DFT results

compound  space group  system  theory  remark  result  experiment
LaYTa2O8  C2  neutral Y-on-Ta antisite (site 1 of 2), 24-atom cell  DFT (PBEsol)  -  total magnetic moment per cell 2 μB; maximum local spin moment 0.366 μB  -
MgBe3O4  P3m1  (11-20) surface, 7.2 Å film  DFT (PBE)  -  calculated minimum direct band gap 3.925 eV  -
anatase HfO2  I41/amd, tetragonal  (001) face, 7.8 Å film  HSE06@PBE  -  calculated minimum direct band gap 5.655 eV  bulk HfO2 (monoclinic, P21/c): smallest direct gap 5.61 eV (powder, 300 K, diffuse reflectance)
beta-Si3N4  P63/m, hexagonal  -  PBE+D3(BJ)  -  calculated largest spacing between adjacent energy levels near the Fermi level 4.161 eV; calculated HOMO-LUMO gap 4.161 eV  Si3N4 (amorphous): band gap 5.0 eV (approximate value)
ordered Hf0.5Ti0.5O2  I-4m2, tetragonal  (100) face, 5.8 Å film  DFT (LDA)  -  conduction band minimum below the vacuum level 4.36 eV  -
cubic LuH2  -  neutral H vacancy, 24-atom cell, H-rich  PET-OMAD-S (machine-learned potential)  -  E_f 0.76 eV  -
Ge2SiC  Cm  Ga substituting for Ge (next to 3 C and 1 Ge), 25% Ga  DFT (PBEsol)  -  DOS within ~0.4 eV of EF 0.137 states/eV per atom  -
ordered AlAs0.5Sb0.5  P3m1, trigonal  neutral Sb vacancy, 36-atom cell  mBJ  doubtful  total magnetic moment per cell 0.327 μB; maximum local spin moment 0.016 μB  -
GaAlAsBi  I212121, orthorhombic  Si incorporated on the Ga sublattice, under +2% of biaxial strain in the (001) plane ({001} on the underlying tetragonal axes), 12.5% Si  DFT (r2SCAN)  -  calculated HOMO-LUMO gap 0.000 eV  -
1T-CrTe2  P-3m1, trigonal  2D form, 4 layers  rev-vdW-DF2  -  DOS within ~0.2 eV of EF 0.555 states/eV per atom; near-EF spin polarization 50.88 %; maximum local spin moment 2.692 μB  -
ordered SnSe1.25S0.75  Cm, monoclinic  2D form, 1 layer  PBE+D3(BJ)  -  calculated minimum direct band gap 0.993 eV  -
InGaNAs  P3m1, trigonal  (11-20) face, 7.6 Å film  PBE+D3(BJ)  -  conduction band minimum below the vacuum level 4.58 eV  -
SiO2  P6322, hexagonal  neutral O vacancy (site 1 of 2), 36-atom cell  DFT (PBEsol)  doubtful: the cell's symmetry or starting geometry may have kept it from a lower structure  avg. 1NN radial relaxation around the defect (+ outward, − inward) -0.314 Å; maximum displacement of a host atom from its unrelaxed position 0.638 Å  -
CsK3Pt2C4  P3m1, trigonal  -  DFT (PBE)  -  modulus of rigidity (Hill average) 16.01 GPa; Young's modulus (Voigt–Reuss–Hill average) 41.98 GPa; largest normal-mode wavenumber at the simulation cell's Brillouin-zone center 1828 cm-1  -
AlB3As4  P-43m, cubic  -  DFT (r2SCAN)  -  cell volume per atom 16.0 Å³/atom  -
YInScAlO6  R3, rhombohedral  -  DFT (r2SCAN)  -  cell volume per atom 11.4 Å³/atom  -